First-principles data

At the r2SCAN+D3(BJ) level, neutral Ga on the Te site (Ga_{Te}) (site 2 of 3) in ordered GaTe0.75Se0.25 (space group P3m1) (pure-element reservoirs, 32-atom supercell) shows an energy of formation of 2.3 eV.

At the SevenNet-0 (machine-learned potential) level, a (001) slab of ordered Zr0.5Ti0.5O2 (space group P2/c) (7.6 Å thin film) shows a surface formation energy of 0.9 J/m^2.

According to PBE+D3(BJ), a two-dimensional structure of edgarbaileyite (Hg6Si2O7) (1-layer) has a conduction band minimum below the vacuum level of 3.5 eV.

At the r²SCAN level, a neutral missing In atom (v_{In}) in InGaAlSb3 (space group P3m1) (simulation box of 24 atoms) shows a computed energy separation between the highest filled and lowest empty states of 0.000 eV.

According to r²SCAN, a (110) slab of full-Heusler Co2ZrGa (8.5 Å thin film) (remark: doubtful: it includes the strain energy of another functional's geometry) has a surface formation energy of 2.0 J/m^2.

At the r2SCAN+rVV10 level, a neutral missing N atom (v_{N}) (site 1 of 4) in ordered Hf0.5Ti0.5N (space group P2/m) (pure-element reservoirs, 24-atom supercell) (remark: doubtful: it includes the strain energy of another functional's geometry) shows an energy of formation of 3.8 eV.

According to LDA, a two-dimensional structure of GeSb2Te4 (space group R3m) (1-layer) has a cleavage energy Ecl of 0.3 J/m^2.

At the PBEsol level, CoAuAgGa (space group P4mm) (remark: without LO-TO splitting) shows an ω_max(Γ) of 229 cm^-1.

According to PBEsol, P at the N position (P_{N}) (site 1 of 4) in Ga2InN3 (space group R3) (1 of 12 replaced) has a computed largest spacing between adjacent energy levels near the Fermi level of 0.751 eV and a computed energy separation between the highest filled and lowest empty states of 0.751 eV.

According to LDA, neutral Si on the C site (Si_{C}) (site 1 of 3) in SiC (space group C2) (30-atom supercell, C-rich conditions) (remark: doubtful: it includes the strain energy of another functional's geometry) has an energy of formation of 2.5 eV.

According to PET-OMat-S (machine-learned potential), Sn at the Si position (Sn_{Si}) (site 1 of 3) in ordered W0.75Mo0.25Si2 (space group C2/m) (1 of 24 replaced) has a substitution energy of 2.2 eV.

At the optB88-vdW level, a two-dimensional structure of PdTaNbS6 (space group Cm) (2-layer) shows an electron work function of 5.7 eV.

At the LDA level, CsICl2 (space group R-3m) shows an E_form of -1.6 eV atom⁻¹. Experiment gives it a formation enthalpy of -1.324 eV/atom (powder, reaction calorimetry with aqueous silver nitrate).

According to PW91, ordered Ge0.4Si0.6 (space group C2/m) has a computed Eg^dir of 0.834 eV.

According to PBEsol, a (100) slab of MgSiO3 (space group C2/m) (10.3 Å thin film) has a mean NN distance of 1.774 Å, a slab thickness between the outermost nuclei of 9.232 Å and a shortest interatomic distance of 1.625 Å.

According to r²SCAN, V2HfMoO8 (space group Cmmm) has a DOS within ~0.4 eV of EF of 0.397 states/eV per atom, a spin polarisation in the vicinity of the Fermi level of 99.73 % and a maximum local spin moment of 1.443 μ_B.

At the PBE level, the (010) surface of TaNbW2Si8 (space group Cmm2) (12.0 Å film) (remark: doubtful: it includes the strain energy of another functional's geometry) shows a surface formation energy of 2.2 J/m^2.

According to optB86b-vdW, W at the Mo position (W_{Mo}) (site 2 of 2) in δ-MoN (space group P6_3mc) (1 of 16 replaced) (remark: doubtful: it includes the strain energy of another functional's geometry) has a substitution energy of 0.4 eV.

According to r2SCAN+rVV10, a two-dimensional structure of MoSeTe (space group P6_3mc) (1-layer) has a harmonic mean of the directional hole effective masses of 0.757 m_0.

According to PBEsol, the (100) surface of Cu2Sb-type MnAlGe (space group P4/nmm) (9.6 Å film) has a mean NN distance of 2.473 Å, a slab thickness between the outermost nuclei of 7.984 Å and a shortest interatomic distance of 2.432 Å.

At the r2SCAN+D3(BJ)-ATM level, Mo4GaS8 (space group F-43m) (remark: doubtful) shows a DOS within ~0.4 eV of EF of 0.341 states/eV per atom and a spin polarisation in the vicinity of the Fermi level of -41.51 %.

At the PET-MAD-S 1.6 (machine-learned potential) level, the (100) surface of TiNiSi2 (space group Pmn21) (9.5 Å film) shows a surface formation energy of 1.6 J/m^2.

At the PBEsol level, P at the C position (P_{C}) in ZrTaC2 (space group R-3m) (1 of 14 replaced) shows an a of 3.244 Å, a lattice constant c of 15.96 Å, a mean dopant–neighbour distance over the 6 closest atoms of 2.440 Å and a change in average atomic volume of 3.043 %.

At the LDA level, Sn2Pb3Si3 (space group Pm) shows a ΔE_mix vs. R3m SnSi3 and R3m SnPb3 of 109.3 meV per atom.

At the r²SCAN level, InGa2P3 (space group P6_3mc) shows an atomic volume of 22 A^3/atom.

According to PBE, ordered Ba3Hf0.5Ti0.5O5 (space group I-42m) (remark: doubtful) has a conduction-band effective mass of 1.15 m_0.

At the SevenNet-l3i5 (machine-learned potential) level, ordered HfSi1.5Ge0.5N4 (space group Cm) shows an E_form of -0.8 eV atom⁻¹.

According to LDA, a (010) slab of ZrGa2 (space group Cmmm) (13.0 Å thin film) has an electron work function of 4.2 eV.

At the r²SCAN level, a (100) slab of rutile GeO2 (space group P4_2/mnm) (17.7 Å thin film) shows a computed Eg^dir of 2.735 eV. In experiments on bulk GeO2 (rutile, P42/mnm), the band gap is 4.68 eV.

At the LDA level, Be3Mg (space group P-6m2) shows a DOS within ~0.4 eV of EF of 0.120 states/eV per atom.

At the PW91 level, Pb at the Ga position (Pb_{Ga}) (site 1 of 2) in In2GaAs3 (space group P3m1) (1 of 6 replaced) (remark: doubtful: it includes the strain energy of another functional's geometry) shows a substitution energy of 0.8 eV.

According to PBE, a (110) slab of YSc4N5 (space group I4/m) (15.3 Å thin film) has an E_vac − E_VBM of 3.9 eV.